At the DFT-PBEsol level, CdSrOSe (#186) shows a formation energy of -1.68 eV per atom.
At the DFT-r2SCAN level, Si2Al (P4/mmm) shows a DOS within ~0.2 eV of EF of 0.372 states/eV per atom, a mean magnitude of the group velocity on the Fermi surface of 10.55 10⁵ m/s, a Drude plasma energy ħω_p averaged over directions of 10.85 eV, an in-plane Drude plasma frequency of 10.97 eV, a free-carrier plasma energy in the c direction of 10.62 eV and a direction-averaged ρλ of 5.886 10⁻¹⁶ Ω m².
At the LDA+SOC level, Cu3Au-type Pt3Cr shows a magnetic moment of 0.65 μB per atom. In experiments on it, the net moment is 0.63 μB/atom (from the magnetisation, on an annealed alloy).
At the r2SCAN+D3(BJ) level, NbTaBaO6 (#8) (remark: doubtful: it includes the strain energy of another functional's geometry) shows a formation energy of -3.16 eV per atom.
At the HSEsol level, Cd3HgZn2TeSe5 (Cm) shows a cell volume per atom of 27.0 Å^3/atom.
According to DFT-HSE06, SrGeP2O8 (#12) has a calculated minimum direct band gap of 6.661 eV.
According to DFT-PBEsol, MnPtO4 (I41md) (remark: not the ground state) has a magnetic moment of 0.49 μB per atom.
According to HISS, Cd5S2Se2Te (#160) has a DOS within ~0.2 eV of EF of 0.071 states/eV per atom.
At the DFT-r2SCAN level, LiH (lithium hydride) (#160) (under biaxial strain of -1.5% in the (0001) plane) shows an εs of 12.2. Experiment gives unstrained LiH (Fm-3m) a static permittivity of 13.2 (298 K, 6Li isotope).
According to DFT-HSE06, Sn2PtCdO6 (#65) (-0.75% uniaxial strain parallel to [001]) (remark: doubtful) has a calculated minimum direct band gap of 1.554 eV.
At the WC level, ZnNiY2 (#123) shows a calculated band gap Eg of 0.00 eV.
According to DFT-PBEsol, Ga2MoHf3 (#10) has a calculated band gap Eg of 0.00 eV.
According to DFT-HSE06, PdBaGe3 (#107) (-3% uniaxial strain parallel to [110]) has a cell volume per atom of 21.4 Å^3/atom.
At the DFT-r2SCAN level, HfAg2BaS4 (#23) shows an average ε∞ of 5.904 and a zero-frequency electronic refractive index (directional average) of 2.430.
At the DFT-PBEsol level, CrNi (P4/mmm) shows a cell volume per atom of 10.6 Å^3/atom.
At the MN12-SX level, WZnN2 (#194) (under biaxial strain of -1.5% in the (10-10) plane) shows a calculated minimum direct band gap of 2.460 eV.
At the WC level, AlTi4O2S (#187) shows a cell volume per atom of 12.4 Å^3/atom.
According to DFT-r2SCAN, Cd2CaLi2Te4 (#12) has a formation energy of -0.96 eV per atom.
At the DFT-PBEsol level, AuHfTi (#129) shows a DOS within ~0.2 eV of EF of 1.049 states/eV per atom, a shear modulus (VRH average) of 56.14 GPa, a VRH-averaged elastic modulus E of 147.4 GPa, an elastic constant C11 of 182.4 GPa, an elastic constant C12 of 114.3 GPa and an elastic constant C13 of 108.6 GPa.
At the HSEsol+SOC level, TiMoRu3Ni3 (P4mm) shows a DOS within ~0.2 eV of EF of 0.527 states/eV per atom.
According to PET-OMat-S (machine-learned potential), Cu5W (#12) (remark: without LO-TO splitting) has a maximum zone-center phonon frequency (no LO-TO splitting) of 256 cm⁻¹.
According to mBEEF, Be2SnGeAs4 (I-4) has a formation energy of -0.26 eV per atom.
According to DFT-HSE06, AgKPo (#129) has a calculated minimum direct band gap of 0.761 eV and a mh* (harmonic average over directions) of 0.242 mₑ.
At the AFQMC level, BeNaSb (#194) shows an atomization energy per atom of 2.794 eV per atom.
At the DFT-r2SCAN level, Cd2MgS3 (#164) (under biaxial strain of -1.5% in the (0001) plane) (remark: without LO-TO splitting) shows a maximum zone-center phonon frequency (no LO-TO splitting) of 333 cm⁻¹.
According to DFT-r2SCAN, InHgSc2 (#225) has a volumetric mass density of 7.659 g cm⁻³, an average nearest-neighbor distance ⟨dNN⟩ of 3.056 Å, a lattice constant a of 7.058 Å and an average nearest-neighbor distance at the 8-coordinate Hg site of 3.056 Å.
At the DFT-r2SCAN level, NaCl (P63/mmc) shows an average ε∞ of 2.125, a zero-frequency electronic refractive index (directional average) of 1.458 and a refractive index difference ne − no of 0.027. When NaCl (Fm-3m) is measured, the electronic permittivity is 2.32. When NaCl (phase not stated) is measured, the refractive index is 1.544 (at 530 nm, 298 K, wavelength approximate).
At the PET-MAD-S 1.6+D3(BJ) (machine-learned potential) level, Fr6H2Br3Cl (#8) shows a shear modulus (VRH average) of 5.42 GPa, a VRH-averaged elastic modulus E of 14.08 GPa, a highest Gamma-point phonon wavenumber of the calculated cell of 479.8 cm⁻¹, an excess enthalpy over a mechanical mixture of P-3m1 Fr3HCl2 and P-3m1 Fr3HBr2 of 0.685 meV atom⁻¹, a Poisson's ratio (Voigt–Reuss–Hill average) of 0.298 and a vL (polycrystal) of 1.861 km s⁻¹.
According to DFT-PBEsol, MnSrCs2I6 (#225) has a mh* (harmonic average over directions) of 0.652 mₑ, a shear modulus (VRH average) of 7.90 GPa, a VRH-averaged elastic modulus E of 20.82 GPa, an elastic constant C11 of 36.99 GPa, an elastic constant C12 of 10.01 GPa and an elastic constant C44 of 5.44 GPa.
At the DFT-r2SCAN level, Ti2GeSi2 (#71) shows a volumetric mass density of 4.854 g cm⁻³, an average nearest-neighbor distance ⟨dNN⟩ of 2.501 Å, a lattice constant a of 3.539 Å, a unit-cell edge length b of 6.152 Å, a c of 7.056 Å and an average nearest-neighbor distance at the 4-coordinate Ge site of 2.597 Å.
At the DFT-HSE06 level, ZnCdMg2S4 (#8) (remark: without LO-TO splitting) shows a maximum zone-center phonon frequency (no LO-TO splitting) of 358 cm⁻¹.
According to DFT-r2SCAN, Sn4SrSeS4 (#44) has an electron band mass of 0.17 mₑ.